{"formula": "ordered PdTe₀.₅S₁.₅", "sg": "No. 4", "case": "(001) slab, film 6.2 angstroms in thickness", "xc": "PBE", "remark": "doubtful: the cells may differ in a second way, such as a distortion that only some of them made, so their differences needn't come from the stated change", "work function φ [eV]": 5.0}
{"formula": "ordered Ge₀.₈₇₅Si₀.₁₂₅", "sg": "No. 38", "case": "phosphorus dopant on a silicon site, 1 of 4 replaced", "xc": "PBEsol", "unit-cell parameter a [Å]": 4.051, "b-axis length [Å]": 7.978, "lattice parameter c [Å]": 11.21, "average nearest-neighbor distance at the 4-coordinate dopant site [Å]": 2.432, "ΔV_atom/V_atom [%]": 0.405}
{"formula": "chalcopyrite MgSiN₂", "case": "(110) slab, film 6.5 angstroms in thickness", "xc": "PBEsol", "ionization energy [eV]": 5.3}
{"formula": "As2 C2 Te1", "sg": "No. 164", "xc": "PBE+D3(BJ)", "electronic density of states near the Fermi level (within about 0.2 eV) [states/eV per atom]": 0.229}
{"formula": "Zr4Ti2NbMoSi8", "sg": "Cm", "xc": "PBE", "V/N [Å³/atom]": 16}
{"formula": "Mo1 N2 Ta1", "sg": "No. 156", "xc": "r2SCAN", "electronic density of states near the Fermi level (within about 0.4 eV) [states/eV per atom]": 0.315}
{"formula": "tetragonal PbTiO3", "sg": "P4mm", "case": "neutral Pb-on-Ti antisite, 30-atom cell, from the pure elements", "xc": "r2SCAN", "formation energy E_f [eV]": 7.9}
{"formula": "Ga1 In2 S1 Se2", "case": "ultrathin sheet", "xc": "PBE", "average nearest-neighbor distance [Å]": 2.537, "out-of-plane distance between the outermost atoms [Å]": 5.350, "unit-cell parameter a [Å]": 3.929, "b-axis length [Å]": 20.41, "average distance d_avg from Se to the 3 nearest atoms [Å]": 2.603, "average distance d_avg from S to the 3 nearest atoms [Å]": 2.522}
{"formula": "Cu2 La1 Si2", "sg": "No. 139", "case": "(100) slab, film 4.1 angstroms in thickness", "xc": "PBEsol", "work function φ [eV]": 3.8}
{"formula": "ordered AgAl₀.₇₅Ga₀.₂₅O₂", "sg": "No. 166", "xc": "WC", "hole eff. mass (directional harmonic avg.) [m0]": 0.808, "highest Gamma-point phonon wavenumber of the calculated cell [cm^-1]": 683.5, "mixing energy relative to AgGaO₂ and AgAlO₂ in the R-3m structure [meV per atom]": 4.838}
{"formula": "BiSb3Se6", "sg": "Cm", "case": "sheet, 2 layers", "xc": "MACE-MPA-0+D3(BJ) (machine-learned potential)", "cleavage energy [J/m²]": 0.4}
{"formula": "ZrTiC2", "sg": "Pmmn", "xc": "PBEsol", "electronic density of states near the Fermi level (within about 0.2 eV) [states/eV per atom]": 0.154}
{"formula": "ordered Sn₀.₂₅Si₀.₁₂₅Ge₀.₆₂₅", "sg": "No. 46", "xc": "LDA", "electronic density of states near the Fermi level (within about 0.4 eV) [states/eV per atom]": 0.098}
{"formula": "Bi2Te3", "sg": "R-3m", "xc": "PBE+D3(BJ)", "formation energy [eV per atom]": -0.2, "lab value": "formation enthalpy = -79.21 kJ/mol (powder, 298 K, EMF of concentration cells)"}
{"formula": "Na1 S1 Sb1 Se1", "sg": "No. 160", "xc": "PET-OMat-S (machine-learned potential)", "c44 [GPa]": 19.35, "Poisson's ratio νH in the Hill approximation": 0.267, "aggregate compressional wave velocity VP [km/s]": 3.930, "polycrystalline shear wave velocity [km/s]": 2.217, "Debye temperature from elastic constants [K]": 251.4}
{"formula": "C3 Nb1 Ta2", "sg": "No. 187", "xc": "r2SCAN", "electronic density of states near the Fermi level (within about 0.4 eV) [states/eV per atom]": 0.416}
{"formula": "Ba4I7Cl", "sg": "Pm", "xc": "LDA", "remark": "doubtful", "hole eff. mass (directional harmonic avg.) [m0]": 0.925}
{"formula": "Au1 La2 Pt1", "sg": "No. 38", "case": "(010) slab, film 3.9 angstroms in thickness", "xc": "optB88-vdW", "work function φ [eV]": 1.8}
{"formula": "HfZrC2", "sg": "R-3m", "xc": "PBEsol", "formation energy [eV per atom]": -1.0}
{"formula": "Co2 Fe3 Ni1", "sg": "No. 65", "case": "(010) slab, film 5.8 angstroms in thickness", "xc": "PBE", "magnetization M [μ_B/atom]": 2.1}
{"formula": "Ni4 P4 Sr1 Zr1", "sg": "No. 12", "case": "neutral antisite nickel on the phosphorus sublattice (site 1 of 2), 30-site supercell, all Δμ = 0 relative to the elemental phases", "xc": "PBEsol", "formation energy E_f [eV]": 1.7}
{"formula": "Sb1 Se4 V1", "sg": "No. 74", "case": "(110) slab, film 5.2 angstroms in thickness", "xc": "PBE", "work function φ [eV]": 4.6}
{"formula": "Al2 Cu1", "sg": "No. 71", "xc": "PBE", "electronic density of states near the Fermi level (within about 0.2 eV) [states/eV per atom]": 0.340, "average band velocity magnitude at EF [10⁵ m/s]": 10.83}
{"formula": "Ta3CrTe3Se5", "case": "sheet", "xc": "r2SCAN", "calculated band-gap energy [eV]": 0.0}
{"formula": "C3 Hf2 N1 Ti2", "sg": "No. 166", "case": "phosphorus dopant on a carbon site (next to 6 Hf), 8.33% P doping", "xc": "LDA", "electronic density of states near the Fermi level (within about 0.4 eV) [states/eV per atom]": 0.258}
{"formula": "orthorhombic CaMnO₃", "case": "(100) slab, film 7.9 angstroms in thickness", "xc": "LAK", "remark": "not the ground state; doubtful: it includes the strain energy of another functional's geometry", "E_surf [J/m²]": 1.4}
{"formula": "MgIn5", "sg": "P-62m", "xc": "PBE", "electronic density of states near the Fermi level (within about 0.4 eV) [states/eV per atom]": 0.480}
{"formula": "SnGe", "sg": "P63mc", "case": "(10-10) surface, 3.7 Å film, hydrogen-capped", "xc": "PBE+D3", "CBM depth below vacuum [eV]": 3.3}
{"formula": "TaNbFe4Al2", "sg": "R-3m", "case": "(11-20) surface, 10.4 Å film", "xc": "PBE", "remark": "doubtful", "work function φ [eV]": 4.5}
{"formula": "ordered Ge₀.₁Si₀.₉", "sg": "No. 160", "case": "neutral antisite silicon on the germanium sublattice, Ge-rich environment, 40 atoms per supercell", "xc": "PET-OMat-S (machine-learned potential)", "formation energy E_f [eV]": -0.1}
{"formula": "Ag1 Co1 Sn2", "sg": "No. 31", "case": "(100) slab, film 5.8 angstroms in thickness", "xc": "PBEsol", "average nearest-neighbor distance [Å]": 2.509, "film thickness measured between the outermost atomic centers [Å]": 5.206, "closest atom–atom distance [Å]": 2.394}
{"formula": "Mo1 Se2 Ta1 Te2", "sg": "No. 156", "case": "+1.2% biaxial strain in the (0001) plane", "xc": "PBE", "electronic density of states near the Fermi level (within about 0.4 eV) [states/eV per atom]": 0.407}